Calculated properties

formula, space group, case, experimental value, functional, result
GaAl₇O₁₂, R3̄, interstitial cadmium, -, "r²SCAN, against HSE06's band edges", donor ionization energy 2.09 eV; acceptor level above the VBM 6.32 eV; distance of the deepest charge transition level from the closer band edge 2.23 eV
Y₃BiO₆, R3̄, interstitial cobalt, -, "the study of a defect (r²SCAN, against HSE06's band edges)", ΔEf of the defect at midgap under optimal growth conditions for its formation 2.82 eV; energy to form the interstitial from its elemental reservoir at a mid-gap Fermi level 2.58 eV
Zr₃O, R32, -, Zr3O (R-3c): volume = 17.83 Å³/atom (diffraction), DFT (r2SCAN), volume per atom 18 Å³/atom
Ba2Cu3VS6, C2/c, -, -, hybrid DFT (HSE06), theoretical bandgap energy 1.6 eV
VTe₂, P3̄m1, -, -, r²SCAN+rVV10, sliding barrier ΔE_slide 3.19 meV/Å^2; barrier height for layer gliding (at the higher-barrier gap where there are two) 3.19 meV/Å^2
Y₂HfO₅, Cmcm, -, -, "the study of doping limits (r²SCAN, against HSE06's band edges)", E_CBM − E_pin for n-type doping 0.60 eV; p-type Fermi-level pinning energy above the valence-band maximum 2.01 eV
LaSnBi, Cmcm, "neutral Bi vacancy, Bi-rich", -, r²SCAN+rVV10, energy of formation 1.3 eV
YAgSn, P6̄2m, -, -, DFT (r2SCAN), mean formation energy of a set of vacancies 1.50 eV
Co3RuO8, Immm, -, -, DFT (r2SCAN), volume per atom 9 Å³/atom
Ba₄ZrNb₉O₁₈, I4/mmm, -, -, DFT (r2SCAN), density 6.78 g/cm³; E_hull (compound itself excluded from the hull) -4 meV per atom; atomization energy per atom 6.73 eV/atom; DOS at the Fermi level 0.16 per eV per atom
delafossite CuGaO2, R-3m, (01-12) surface, -, r²SCAN+rVV10, E_surf 1.1 J/m^2
Li3Ag3Sn, P63/m, -, -, r²SCAN+rVV10, shear modulus 21 GPa; modulus of elasticity in tension 55 GPa